{"formula": "ordered Al0.5Ga0.5", "sg": "R-3m, #166", "case": "cell parameters taken from MgGa", "xc": "LDA", "density of states within about 0.2 eV of the Fermi level [states/eV per atom]": 0.372, "mean Fermi velocity [10⁵ m/s]": 14.04}
{"formula": "HfPdCuIn", "sg": "F-43m", "xc": "r2SCAN", "density of states within about 0.2 eV of the Fermi level [states/eV per atom]": 0.359, "mean Fermi velocity [10⁵ m/s]": 5.444, "shear modulus (Hill average) [GPa]": 43.89, "Young's modulus (Hill average) [GPa]": 120.1, "elastic constant C11 [GPa]": 175.6, "elastic constant C12 [GPa]": 139.5}
{"formula": "dizirconium silicide", "sg": "I4/mcm, #140", "case": "+1.6% biaxial strain parallel to (001)", "xc": "r2SCAN", "density of states within about 0.2 eV of the Fermi level [states/eV per atom]": 0.433, "energy relative to the unstrained cell [meV/atom]": 8.286, "mean in-plane stress, positive in tension [GPa]": 4.205}
{"formula": "Hf2NbAl", "sg": "P4/mmm, #123", "case": "cell parameters taken from Hf2ZrAl", "xc": "HISS", "density of states within about 0.2 eV of the Fermi level [states/eV per atom]": 0.519, "mean Fermi velocity [10⁵ m/s]": 4.041}
{"formula": "Y3LiCu2", "sg": "P4/mmm, #123", "case": "cell parameters taken from Y3PdCu2", "xc": "optB88-vdW", "density of states within about 0.2 eV of the Fermi level [states/eV per atom]": 0.704}
{"formula": "epsilon-nickel nitride", "case": "+1.2% biaxial strain parallel to (10-10)", "xc": "r2SCAN+rVV10", "density of states within about 0.2 eV of the Fermi level [states/eV per atom]": 0.566, "energy relative to the unstrained cell [meV/atom]": 2.652, "mean in-plane stress, positive in tension [GPa]": 3.608}
{"formula": "hexagonal Mn3Ge", "case": "-2.25% strain applied along the [0001] axis", "measured": "unstrained Mn3Ge (hexagonal, breathing kagome, P63/mmc): ordered moment = 2.2 μB (for Mn, 10 K, polarized neutron diffraction)", "xc": "HSE06", "density of states within about 0.2 eV of the Fermi level [states/eV per atom]": 0.478, "spin polarisation near the Fermi level [%]": -56.06, "largest spin moment on one atom [μB]": 4.247, "energy relative to the unstrained cell [meV/atom]": 2.774, "uniaxial stress, positive in tension [GPa]": -2.305}
{"formula": "BaPtGe3", "sg": "I4mm, #107", "xc": "LDA (VWN)", "density of states within about 0.2 eV of the Fermi level [states/eV per atom]": 0.358}
{"formula": "Mo2ZrN", "sg": "Cmmm, #65", "xc": "LAK", "density of states within about 0.2 eV of the Fermi level [states/eV per atom]": 0.750, "mean Fermi velocity [10⁵ m/s]": 3.365}
{"formula": "CaNi2As2", "sg": "I4/mmm, #139", "xc": "LDA", "density of states within about 0.2 eV of the Fermi level [states/eV per atom]": 0.511}
{"formula": "Pt3Pd5", "sg": "R-3m, #166", "xc": "r2SCAN", "density of states within about 0.2 eV of the Fermi level [states/eV per atom]": 1.907}
{"formula": "Ga5N4P", "sg": "R3m", "xc": "r2SCAN", "density of states within about 0.2 eV of the Fermi level [states/eV per atom]": 0.043}
{"formula": "ordered Ga0.75Al0.25As0.25Sb0.75", "sg": "P3m1, #156", "case": "-1% strain applied along the [11-20] axis", "xc": "r2SCAN+SOC", "density of states within about 0.2 eV of the Fermi level [states/eV per atom]": 0.021, "energy relative to the unstrained cell [meV/atom]": 0.801, "uniaxial stress, positive in tension [GPa]": -0.942}
{"formula": "CaPdRuSi2", "sg": "I-4m2", "xc": "r2SCAN-L", "density of states within about 0.2 eV of the Fermi level [states/eV per atom]": 0.353}
{"formula": "Sr2CuZnO4", "sg": "P4/mmm, #123", "case": "-1% biaxial strain parallel to (001)", "xc": "PBEsol", "density of states within about 0.2 eV of the Fermi level [states/eV per atom]": 0.083, "energy relative to the unstrained cell [meV/atom]": 2.169, "mean in-plane stress, positive in tension [GPa]": -2.281}
{"formula": "Mo2Ru3", "sg": "I4/mmm, #139", "case": "cell parameters taken from V2Ru3", "xc": "r2SCAN+SOC", "density of states within about 0.2 eV of the Fermi level [states/eV per atom]": 1.076}